Compound & Space group & Case & Functional & Remark & Result & expt. \\
\hline
VW4 & R-3m, #166 & - & r2SCAN & - & phonon-limited basal-plane resistivity at 300 K 4.348 μΩ cm; c-axis resistivity due to electron-phonon scattering at 300 K 4.746 μΩ cm; EPC constant λ 0.183; 300 K electron mean free path 23.34 nm & - \\
HgP2 & Pna21 & - & LDA & doubtful: it includes the strain energy of another functional's geometry & heat of formation 0.00 eV/atom & - \\
Li2InGaSeTe3 & P1 & at 6 GPa & HSE06 & - & computed electronic band gap 0.90 eV & - \\
Si3Ge2Sn & P3m1 & - & SCAN+rVV10 & - & volume 22.8 A^3/atom & - \\
TiAuCl6 & P-1 & on the lattice of ZrAuCl6 & MS0 & - & net magnetic moment μ 0.12 μ_B/atom & - \\
WMo2Se2Te4 & P3m1, #156 & (0001) biaxial strain, ε_∥ = +2%, ε_⊥ = 0 & LDA & - & computed electronic band gap 0.40 eV & - \\
Ga2AlSb3 & P63mc & - & PBEsol & - & computed direct band gap 0.213 eV & - \\
Hg4MgSe4Te & Imm2, #44 & - & PET-OMat-S (machine-learned potential) & - & volume 31.3 A^3/atom & - \\
Sn3P4 & P-43m, #215 & - & mTASK & - & m_e* 0.33 m_0 & - \\
Sc2Ru3Sn & Cmmm, #65 & - & PBEsol & - & bulk modulus B_0 175 GPa & - \\
CdSnS2 & C2/m & -2.4% biaxial strain in the (001) plane & PBEsol & - & volume 21.2 A^3/atom & - \\
Mg2CdZnO4 & R3m, #160 & uniaxial strain ∥ [0001]: +2% & r2SCAN & - & volume 10.4 A^3/atom & - \\
HgSe & Pnma & -2.25% biaxial strain in the (100) plane & PET-OMAD-S+D3(BJ) (machine-learned potential) & doubtful: it relaxed to a cell whose proportions differ from the given one's by over 8% & volume 24.5 A^3/atom & unstrained HgSe (F-43m): volume 27.98 Å³/atom (diffraction) \\
Ti2Zr4B3C & C2, #5 & - & r²SCAN+SOC & - & volume 15.4 A^3/atom & - \\
Mo2Pd5Ir & Amm2, #38 & strained +1.12% in shear between [100] and [001] & MS-B86bl & - & electronic density of states near the Fermi level (within about 0.2 eV) 0.718 states/eV per atom; ΔE vs. the undeformed cell 0.457 meV atom⁻¹; shear stress component 0.899 GPa & - \\
CdHe2TiF6 & Fm-3m, #225 & - & HLE16 & - & mean high-frequency relative permittivity 2.101; orientationally averaged refractive index in the long-wavelength limit 1.450; birefringence (n_e − n_o) 0.000 & - \\
CuGaSn & F-43m & on the lattice of NiGaSn & LDA & - & electronic density of states near the Fermi level (within about 0.2 eV) 0.306 states/eV per atom; average band velocity magnitude at E_F 11.49 10⁵ m/s & - \\
SrSn2Ge2 & P-3m1, #164 & - & PBEsol & - & heat of formation -0.30 eV/atom & - \\
HfZrO4 & Cmmm, #65 & at 12 GPa & HSE06 & - & computed direct band gap 5.386 eV & - \\
Hf4ZnC2P & P-6m2, #187 & - & r2SCAN & - & heat of formation -0.93 eV/atom & - \\
TaMn4Rh & F-43m, #216 & - & PBEsol & - & heat of formation -0.20 eV/atom & - \\
fluorite-type CoSi2 & Fm-3m, #225 & +2% equibiaxial strain in (111) & HSE06 & - & electronic density of states near the Fermi level (within about 0.2 eV) 0.274 states/eV per atom; average band velocity magnitude at E_F 9.321 10⁵ m/s & - \\
In3Al4P7 & R3m, #160 & - & vdW-DF-cx & doubtful: it includes the strain energy of another functional's geometry & heat of formation -0.40 eV/atom & - \\
Zn3In2O6 & R3m, #160 & - & PBEsol & doubtful & static ε_r 15.7 & - \\